Computed values

| Crystal | Symmetry | Case | Theory | Remark | Result | measured |
|---|---|---|---|---|---|---|
| MoSSe | P2_1/m, No. 11 | - | rVV10 | without LO-TO splitting | ω_max(Γ) 425 1/cm | MoSSe (Janus 2H-type monolayer, P3m1): highest zone-centre phonon 444 cm⁻¹ (monolayer, 10 K, Raman) |
| α-lithia | - | uniaxial strain ∥ [001]: -0.5% | PBEsol | - | strain energy 0.213 meV/atom; axial stress under uniaxial loading (tensile positive) -1.032 GPa | - |
| HfZr2Al | I4/mmm | - | HSE06 | - | D(E) averaged from about 0.2 eV below to about 0.2 eV above E_F 0.644 states/eV per atom; average band velocity magnitude at E_F 4.196 10⁵ m/s | - |
| Cd2Hg2MgS6Zn | Cm, No. 8 | (001) in-plane biaxial strain of -1% | PET-OMAD-S (machine-learned potential) | - | V/N 23.3 Å³/atom | - |
| CdIn6Y3Zn2 | C2/m, No. 12 | uniaxial strain ∥ [010]: +2% | r2SCAN | - | D(E) averaged from about 0.4 eV below to about 0.4 eV above E_F 0.342 states/eV per atom; strain energy 2.811 meV/atom; axial stress under uniaxial loading (tensile positive) 1.972 GPa | - |
| K2CdGeSe4 | I-4 | - | DD-RSH-CAM | - | computed band gap 3.18 eV | - |
| GaSSeTl | C2/m, No. 12 | - | r2SCAN+rVV10 | - | effective mass of electrons 0.24 m_0 | - |
| GePbSe8Sn2 | P2/m, No. 10 | - | LDA | doubtful: it includes the strain energy of another functional's geometry | ΔE_f -0.15 eV/atom | - |